Experiment gives unstrained InSe (rhombohedral, R3m) a smallest direct gap of 1.35 eV. Hartree-Fock gives monoclinic indium monoselenide (space group C2/m) (ε_[001] = -4.5%, uniaxial) a calculated smallest direct gap of 7.501 eV.

DFT (r2SCAN) predicts that WSi2C3 (space group Imm2) (+1.5% uniaxial strain along [001]) has a calculated band gap of 0.0 eV.

DFT (r2SCAN) gives triclinic ZnYGaSe<sub>2</sub>STe (space group P1) (lattice fixed to that of ZnInGaSe<sub>2</sub>STe) (remark: without LO-TO splitting) a top optical phonon of 334 cm⁻¹.

r2SCAN+D3(BJ) predicts that trigonal TiPt<sub>2</sub>S<sub>2</sub>Se<sub>4</sub> (space group P3m1) (under 4 GPa) has a lattice constant a of 3.596 Å, a lattice constant c of 15.36 Å, a density of 7.897 g/cm³, a mean distance to the nearest neighbour of 2.458 Å, a shortest distance from Ti to its first shell of neighbours of 2.431 Å and a longest distance from Ti to its first shell of neighbours of 2.571 Å.

SevenNet-0 (machine-learned potential) gives rhombohedral ordered In<sub>0.4</sub>Al<sub>0.6</sub>As<sub>0.4</sub>Sb<sub>0.6</sub> (space group R3m) a bulk modulus of 47 GPa.

HSEsol predicts that trigonal Ge<sub>2</sub>NiCl<sub>6</sub> (space group P-3) has a largest spin moment on one atom of 1.692 μB.

PET-OMAD-S (machine-learned potential) predicts that monoclinic Zn<sub>3</sub>AsI<sub>3</sub> (space group Pm) has an energy of formation of -0.5 eV per atom.

optB86b-vdW gives trigonal BaLaPd<sub>2</sub>P<sub>2</sub> (space group P-3m1) a volume of 22 Å³ per atom.

LAK predicts that tetragonal Ba<sub>2</sub>CrNbS<sub>4</sub>O<sub>2</sub> (space group I4/mmm) (remark: not the ground state) has a net moment of 0.3 μB per atom.

hybrid DFT (HSE06) gives monoclinic CaCdAl<sub>8</sub>O<sub>14</sub> (space group C2) (ε_[010] = +0.75%, uniaxial) a calculated smallest direct gap of 5.156 eV.

DFT (PBEsol) predicts that tetragonal ordered SrCdSi<sub>0.5</sub>Ge<sub>0.5</sub> (space group P4mm) (lattice fixed to that of Sr<sub>2</sub>Mg<sub>2</sub>SiGe) (remark: doubtful) has a resistivity at 300 K of 72 μΩ cm.

DFT (PBEsol) gives cubic Na<sub>2</sub>PbZnF<sub>6</sub> (space group Fm-3m) (remark: without LO-TO splitting) a top optical phonon of 506 cm⁻¹.

DFT (PBEsol) gives CuGeF6 (space group P-1) a net moment of 0.1 μB per atom.

hybrid DFT (HSE06) gives monoclinic ordered Sn<sub>0.4</sub>Ge<sub>0.6</sub>S<sub>0.4</sub>Te<sub>0.6</sub> (space group Cm) (ε_[100] = +1%, uniaxial) (remark: without LO-TO splitting) a top optical phonon of 256 cm⁻¹.

DFT (PBEsol) gives trigonal Cd<sub>2</sub>OS (space group P3m1) a lowest optical phonon at the zone centre (negative if imaginary) of 40.69 cm⁻¹.

AK13 gives tetragonal K<sub>5</sub>AgO<sub>2</sub>Te (space group P4/mmm) a mean electronic relative permittivity of 2.753 and a long-wavelength refractive index (mean over directions) of 1.659.

DFT (r2SCAN) gives orthorhombic Al<sub>2</sub>STe<sub>2</sub> (space group Imm2) a calculated band gap of 2.8 eV.

DFT (r2SCAN) predicts that tetragonal EuLiSF (space group P4/nmm) has an energy of formation of -2.7 eV per atom.

Measurements on BaO2 (I4/mmm) find a highest zone-centre phonon of 843 cm⁻¹ (powder, Raman). DFT (r2SCAN) predicts that BaO2 (space group Immm) (remark: without LO-TO splitting) has a top optical phonon of 870 cm⁻¹.

DFT (r2SCAN) predicts that hexagonal BaMgOPo (space group P6<sub>3</sub>mc) (ε<sub>biax</sub> = +1% in the (0001) plane) has a volume of 29 Å³ per atom.

DFT (PBEsol) predicts that tetragonal Rb<sub>2</sub>AuH<sub>5</sub> (space group I4mm) (ε<sub>biax</sub> = +1.2% in the (001) plane) has an energy relative to the unstrained cell of 0.373 meV/atom and a mean in-plane stress, positive in tension of 0.260 GPa.

DFT (PBEsol) gives trigonal In<sub>2</sub>Ga<sub>4</sub>P<sub>3</sub>Bi<sub>3</sub> (space group P3m1) a bulk modulus of 52 GPa.

RPA@r2SCAN gives tetragonal Sc<sub>2</sub>NbZn (space group P4/mmm) an energy of formation of -0.1 eV per atom.

evGW@r2SCAN predicts that tetragonal SnSi<sub>5</sub> (space group I-4m2) has a calculated smallest direct gap of 0.958 eV.

DFT (LDA) predicts that Sc2AgZn (space group Cmcm) has a volume of 18 Å³ per atom.

hybrid DFT (HSE06) gives Mg4Si3GeN8 (space group P1) (-1.2% uniaxial strain along [010]) a calculated band gap of 5.2 eV.

hybrid DFT (HSE06) gives triclinic ordered BaTeSe<sub>0.5</sub>S<sub>0.5</sub> (space group P1) (ε<sub>biax</sub> = +1.2% in the (001) plane) a volume of 37 Å³ per atom.

Experimentally, As2O3 (monoclinic, P21/c) at ambient pressure has a band gap of 4.0 eV. mTASK predicts that trigonal arsenic(III) oxide (space group P31c) (under 5 GPa) has a calculated smallest direct gap of 3.744 eV.

TM predicts that AlBAs2 (space group P-4m2) (+1% biaxial strain in the (001) plane) has an energy relative to the unstrained cell of 1.885 meV/atom and a mean in-plane stress, positive in tension of 1.681 GPa.

DFT (LDA) gives orthorhombic ordered Ga<sub>0.75</sub>Al<sub>0.25</sub>P<sub>0.25</sub>As<sub>0.75</sub> (space group Pmm2) (ε<sub>biax</sub> = +1.5% in the (001) plane) an energy relative to the unstrained cell of 3.610 meV/atom and a mean in-plane stress, positive in tension of 1.764 GPa.

hybrid DFT (HSE06) gives SrHOI (space group P63mc) (at 1.5 GPa) a calculated band gap of 4.8 eV.

DFT (PBEsol) predicts that Ga2Al3As5 (space group Cm) (at 1 GPa) has a lowest optical phonon at the zone centre (negative if imaginary) of 68.23 cm⁻¹, a mean electronic relative permittivity of 10.83 and a long-wavelength refractive index (mean over directions) of 3.291.